First-principles data

Crystal, Space group, Case, Method, Remark, Result, measured
gamma-MoC, P-6m2, -, LDA (VWN), -, calculated band-gap energy 0.00 eV, "MoC (phase not stated): band gap = 0 eV (a metal, no gap)"
tetragonal La₂ZnNbO₆, P4/mmm, -, PBEsol, -, electronic density of states near the Fermi level (within about 0.2 eV) 0.378 states/eV per atom, -
tetragonal Sc₂InN₃, I4/mmm, -, PET-OMat-S (machine-learned potential), -, E_form -1.19 eV per atom, -
W4Se7Te, P3m1, -3.6% biaxial strain in the (0001) plane, PBE+D3(BJ), -, atomic volume 19.2 Å³/atom, -
monoclinic Ni₄SiGe₃, Pm, +1% biaxial strain in the (001) plane, PBE, -, lattice constant a 5.412 angstrom; b lattice parameter 3.471 angstrom; length of lattice vector c 5.749 angstrom; density ρ 7.392 g/cc; mean NN distance 2.346 angstrom; minimum first-shell distance around Ge 2.354 angstrom, -
Ta3ZrC4, Cmmm, -, r²SCAN, -, electronic density of states near the Fermi level (within about 0.2 eV) 0.291 states/eV per atom, -
monoclinic CdZn₃O₄, Cm, at 8 GPa, PBE, -, atomic volume 12.7 Å³/atom, -
hexagonal LiMg₇, P6̄m2, -, PBEsol, -, atomic volume 22.1 Å³/atom, -
trigonal Pt₂Co₃Ge₂Si₃, P3m1, -, SevenNet-0 (machine-learned potential), -, C11 87.26 GPa; C12 123.8 GPa; C13 105.4 GPa; C33 195.0 GPa; C44 26.82 GPa, -
cubic strontium (Sr), Fm3̄m, -, PBEsol, -, VRH shear modulus G 6.47 GPa; Young's modulus E in the Hill approximation 16.59 GPa; C11 16.05 GPa; C12 11.05 GPa; C44 11.97 GPa; Voigt-Reuss-Hill Poisson ratio ν_VRH 0.282, "shear modulus = 6.03 GPa (α (A1), 298 K), Young's modulus = 15.7 GPa, C11 = 14.7 GPa (single crystal, 298 K), C12 = 9.9 GPa (single crystal, 298 K), C44 = 9.9 GPa (from measured phonon spectra), Poisson's ratio = 0.284"
CsCl-type nickel monosilicide, -, -, PBE+SOC, -, electronic density of states near the Fermi level (within about 0.2 eV) 0.326 states/eV per atom, -
orthorhombic WRuO₄, Cmmm, -3% biaxial strain in the (010) plane, PBE, -, atomic volume 10.6 Å³/atom, -
monoclinic HfPtS₄, P2/m, -3% uniaxial strain along [001], GW (G0W0 from PBE), -, calculated lowest direct bandgap 1.555 eV, -
monoclinic Pb₂CGe, Cm, -3% biaxial strain in the (100) plane, PBEsol, -, lattice constant a 14.19 angstrom; b lattice parameter 3.513 angstrom; length of lattice vector c 11.12 angstrom; density ρ 9.052 g/cc; mean NN distance 2.401 angstrom; minimum first-shell distance around C 2.220 angstrom, -
TaNb3As2P2, Cm, -, PET-OMat-S (machine-learned potential), -, lowest zone-centre optic mode frequency (negative when imaginary) 119.7 cm^-1, -
monoclinic PbMg₂SeTe₂, Cm, -, PBEsol, -, lowest zone-centre optic mode frequency (negative when imaginary) 15.84 cm^-1; average high-frequency dielectric constant 7.380; long-wavelength index of refraction (isotropic average) 2.717, -
gallium selenide (GaSe), -, "2D sheet, -2% biaxial strain in its plane", revPBE, -, E_vac − E_CBM 3.19 eV, -
Rb2Pd3Te4, Fddd, -, HSE06, -, calculated band-gap energy 1.00 eV, -
tetragonal In₇As₆Sb, I4̄m2, -, PBEsol, -, E_form -0.17 eV per atom, -
rhombohedral FeCoNi₂, R3m, -, r2SCAN+rVV10, -, electronic density of states near the Fermi level (within about 0.2 eV) 0.910 states/eV per atom; spin polarization near E_F -69.25 %; largest local magnetic moment (spin contribution) 3.071 μ_B, -
NaGe3, Pm-3m, -, PBE, "doubtful: the k-mesh, or the interpolation on it, may be too coarse", electronic density of states near the Fermi level (within about 0.2 eV) 0.378 states/eV per atom, -
rhombohedral LaYB₆C₆, R3m, -, revPBE, -, electronic density of states near the Fermi level (within about 0.4 eV) 0.190 states/eV per atom, -
orthorhombic Cs₄Si₃S₃, Fmm2, -, PBEsol, -, atomic volume 34.3 Å³/atom, -
Ag, R-3m, -, PBEsol, doubtful, average v_F 12.93 10⁵ m/s, -
monoclinic PbMnTe₂, C2/m, on the lattice of CaMnTe2, PBE, -, "mean NN distance 2.978 angstrom; ⟨d_NN⟩ (Pb site, 6-fold coordination) 3.226 angstrom", -
monoclinic In₄GaAlP₆, Pm, "+3% uniaxial strain along [100], other dimensions held", PBE, -, strain energy per atom 7.818 meV atom⁻¹; uniaxial stress (tension positive) 3.386 GPa, -
monoclinic InAl₅P₆, Cm, -, revPBE, -, harmonic mean of the directional hole effective masses 0.414 m0, -
In2Al2N3P, Pmm2, -, PET-OMAD-S (machine-learned potential), -, E_form -0.49 eV per atom, -
α-beryllium chloride, Ibam, -, r2SCAN+D3(BJ), -, atomic volume 21.9 Å³/atom, volume = 22.58 Å³/atom (diffraction)
orthorhombic Mn₂Nb₄Si₅, Ibam, -, PBE, -, lattice constant a 7.924 angstrom; b lattice parameter 16.13 angstrom; length of lattice vector c 4.998 angstrom, -
α-BaSnP₂O₈, -, -, vdW-DF-C09, -, calculated lowest direct bandgap 3.513 eV, "optical gap = 3.65 eV (UV absorption edge, UV-Vis absorption)"
orthorhombic niobium digermanide (NbGe₂), Cmcm, -, PBE, -, atomic volume 17.0 Å³/atom, -